Computed values

At the WC level, PdPtNi2 in P4mm (on the lattice of CoPtNi2) shows a magnetization M of 0.5 Bohr magnetons per atom.
According to r2SCAN, AlCdInO₄ in R3m (under 7.5 GPa pressure) has a hole effective mass mh* harmonically averaged over directions of 2.489 m0.
At the PBEsol level, Sr2SnTiO6 in I4/m (-0.5% biaxial strain in the (100) plane) shows a c-axis lattice parameter of 7.989 Å, a volumetric mass density of 5.842 g/cc, an average distance from each atom to its closest neighbor of 2.086 Å, a shortest Ti–X distance (X in the first shell) of 1.948 Å, a longest Ti bond length in the first coordination shell of 1.954 Å and a relative change in the (100) interplanar spacing of 0.375 %.
At the GW (G0W0 from PBE) level, cubic perovskite KTO ((001)-plane biaxial strain: +1%) shows a computed band gap Eg of 3.1 eV. When unstrained KTaO3 (Pm-3m) is measured, the band gap is 3.5 eV (powder, diffuse reflectance).
According to r2SCAN, a sheet of MoSeTe (remark: doubtful) has an ionization potential (IP) of 4.1 eV.
At the PBEsol level, Pb₂HfZrO₆ in Fm-3m shows a volume of 14 A^3/atom.
According to PW91, Pb2SSe in R-3m (at 0.5 GPa) has a computed band gap Eg of 0.3 eV. Experiment gives PbS0.5Se0.5 (alloy, Fm-3m) at ambient pressure a band gap of 0.33 eV (300 K).
According to GFN1-xTB (tight binding), Sn (tin) in Imma ((001)-plane biaxial strain: -1.5%) (remark: doubtful) has a volume of 22 A^3/atom. Experiment gives unstrained Sn (I41/amd) a volume of 27.05 Å³/atom (diffraction).
At the r²SCAN+rVV10 level, Pd₃Cu₃Sn₂ in R3m shows a N(E) within ~0.2 eV of EF of 0.325 states/eV per atom.
At the HSEsol level, PbHgSeTe in R3m shows a computed band gap Eg of 0.6 eV.
According to r2SCAN, NiFe in Pm-3m has a ΔEf of 0.0 eV per atom.
According to r2SCAN, ZnV₂O₆ (zinc metavanadate) in C2 ((001)-plane biaxial strain: +1.5%) (remark: doubtful: it includes the strain energy of another functional's geometry) has an elastic strain energy of 2.132 meV per atom.
At the r2SCAN level, CuInOS in R3m shows a N(E) within ~0.2 eV of EF of 0.205 states/eV per atom and an average vF of 3.195 10⁵ m/s.
According to PBEsol, Ti₂CoCu in P4/mmm has a magnetization M of 0.1 Bohr magnetons per atom.
At the PBE+U level, CoTi3O7 in R-3 shows a highest spin moment of any atom of 2.700 μB.
According to PBE, Ba₂CdB₆O₁₂ in R-3 (remark: doubtful: it includes the strain energy of another functional's geometry) has a ΔEf of -2.6 eV per atom.